First-principles data

compound & symmetry & case & method & remark & result & experimental value \\
\hline
cubic perovskite SrFeO3 & Pm-3m & +1% biaxial strain in the (001) plane & DFT-PBEsol & - & volume 11 Å³/atom & - \\
WZn3N4 & I-42m & - & DFT (LDA) & - & calculated band gap 2.1 eV & WZn3N4 (Pmn21): band gap = 4.0 eV (powder, diffuse reflectance) \\
SrC4O4 & I41/amd & - & DFT (r2SCAN) & - & electron effective mass 2.65 m_e & - \\
Hg4CdSTe4 & Imm2 & - & PET-OMAD-S (machine-learned potential) & without LO-TO splitting & highest zone-center phonon 232 cm-1 & - \\
CaZrSiGeO7 & P1 & -2.4% biaxial strain in the (001) plane, other dimensions held & hybrid DFT (HSE06) & - & mean distance to the nearest neighbour 1.747 Å; shortest distance from Ca to its first shell of neighbours 2.238 Å; longest distance from Ca to its first shell of neighbours 2.661 Å & - \\
Sc2TiZnN & P4/mmm & - & PET-OMat-S (machine-learned potential) & - & shear modulus (Hill average) 83.94 GPa; Young's modulus (Hill average) 203.5 GPa; elastic constant C11 238.8 GPa; elastic constant C12 43.08 GPa; elastic constant C13 61.45 GPa; elastic constant C33 253.8 GPa & - \\
PdPtCu4Zn6 & I4/mmm & - & r2SCAN+rVV10 & - & volume 13 Å³/atom & - \\
Cu3IrCd8 & Pm-3m & - & PET-OMat-S (machine-learned potential) & - & shear modulus (Hill average) 16.12 GPa; Young's modulus (Hill average) 44.64 GPa; elastic constant C11 87.98 GPa; elastic constant C12 53.04 GPa; elastic constant C44 15.27 GPa; Poisson's ratio (Hill average) 0.385 & - \\
FeMn3Ti4 & P4/mmm & - & r2SCAN-L & - & density of states within about 0.2 eV of the Fermi level 0.979 states/eV per atom & - \\
NiCo2Cu & I-4m2 & - & EAM (force field) & - & elastic constant C44 105.7 GPa; Poisson's ratio (Hill average) 0.319; longitudinal speed of sound in a polycrystal 5.391 km/s; transverse speed of sound in a polycrystal 2.781 km/s; elastic Debye temperature 413.9 K & - \\
C6H6N4O2 & P-1 & - & HSE06+D3 & - & calculated band gap 4.0 eV & - \\
CoMo5Ta2 & Pmmm & - & DFT-PBEsol & without LO-TO splitting & highest zone-center phonon 258 cm-1 & - \\
MgVO3 & R-3 & spins ferromagnetic & DFT-PBEsol & doubtful: the cell is unstable against strain in DFT & elastic constant C11 293.7 GPa; elastic constant C12 138.7 GPa; elastic constant C13 117.6 GPa; elastic constant C33 271.7 GPa; elastic constant C44 -240.0 GPa & - \\
C2H6Zn & P21/c & at 1 GPa & HSE06+BSE & - & binding energy of the lowest direct exciton 1.221 eV; energy of the lowest bright exciton 4.850 eV; refractive index at 589 nm with excitons 1.923 & - \\
ZrRuSi & P-62m & - & DFT (r2SCAN) & - & formation energy -1.0 eV/atom & - \\
CS2 & P42/mnm & at 2 GPa & r2SCAN+rVV10 & - & electron effective mass 0.86 m_e & - \\
chalcopyrite-type CuPN2 & - & +1.2% (001) biaxial strain & DFT (r2SCAN) & - & volume 10 Å³/atom & - \\
TiNi2O4 & Fd-3m & - & DFT-PBEsol & - & hole mass (harmonic mean over directions) 1.680 m_e; largest spin moment on one atom 1.497 μB & - \\
Be2C3 & Pnnm & - & DFT (LDA) & - & hole mass (harmonic mean over directions) 0.933 m_e & - \\
AlCd3ScO6 & R3m & with the lattice vectors of ScZn3AlO6 & DFT-PBEsol & - & mean distance to the nearest neighbour 1.922 Å; mean distance from the Cd site to its 4 nearest neighbours 2.026 Å & - \\
Ag2RuO2F4 & C2/m & - & SOGGA11-X & - & onset of strong absorption (10 per μm) 3.782 eV; reflectance at 589 nm 14.50 %; refractive index at 589 nm 2.230; extinction coefficient at 589 nm 0.000; refractive index at 193 nm 1.398; extinction coefficient at 193 nm 0.155 & - \\
ordered SnTe0.2Se0.8 & C2/m & pressure: 3 GPa & DFT-PBEsol & - & lattice constant a 13.86 Å; lattice constant b 4.190 Å; lattice constant c 10.22 Å; density 6.655 g/cm³; mean distance to the nearest neighbour 2.922 Å; mean distance from the Te site to its 6 nearest neighbours 3.056 Å & - \\
Ta3W13 & Amm2 & at 7.5 GPa & PET-OMAD-S (machine-learned potential) & - & volume 16 Å³/atom & - \\
Sr6IrO & P-31m & -0.8% uniaxial strain along [0001] & DFT-PBEsol & - & volume 38 Å³/atom & - \\